## TaSiC2 (P3m1)
DFT (PBEsol) results
remark: doubtful: it includes the strain energy of another functional's geometry
heat of formation: 0.0 eV/atom

## sodium tantalum niobium oxide (Na2TaNbO6) (Fm-3m)
DFT (PBEsol) results
volume: 12 Å^3/atom

## HInO2 (Pmn21), at 10 GPa
MACE-MPA-0 (machine-learned potential) results
volume: 10 Å^3/atom
experimental value: HInO2 (Pmn21) at ambient pressure: volume 9.80 Å³/atom (diffraction)

## lead cadmium selenide (PbCdSe2) (P3m1)
PET-OMAD-S (machine-learned potential) results
volume: 33 Å^3/atom

## ZrSiS (P4/nmm), -0.8% uniaxial strain along [100]
hybrid DFT (HSE06) results
computed energy band gap: 0.0 eV
experimental value: unstrained ZrSiS (tetragonal layered, P4/nmm): band gap 0 eV (metallic, no gap)

## rocksalt CaSe, +0.75% uniaxial strain along [110]
GW (G0W0@PBE) results
computed direct band gap: 4.353 eV
experimental value: unstrained CaSe (Fm-3m): smallest direct gap 4.9 eV

## zinc tin sulfide (ZnSnS2) (Pmm2)
DFT (PBEsol) results
electronic density of states near the Fermi level (within about 0.2 eV): 0.211 states/eV per atom
mean carrier speed at the Fermi energy: 6.888 10⁵ m/s

## Ta2V2CN3 (C2/m)
MACE-MPA-0 (machine-learned potential) results
heat of formation: -0.9 eV/atom

## CuBr-IV, +0.75% biaxial strain in the (001) plane
PBE+D3(BJ) results
remark: doubtful: the cell may not be fully relaxed
static dielectric constant ε0: 11
experimental value: unstrained CuBr (γ, F-43m): static permittivity 7.9 (298 K)

## Fe5GaC2 (I4/mcm)
DFT (PBE) results
heat of formation: 0.2 eV/atom

## Nb6CN2 (P-31c)
DFT (PBEsol) results
heat of formation: -0.9 eV/atom

## ordered Si1.5Ge0.5C (P3m1)
DFT (r2SCAN) results
electronic density of states near the Fermi level (within about 0.4 eV): 0.160 states/eV per atom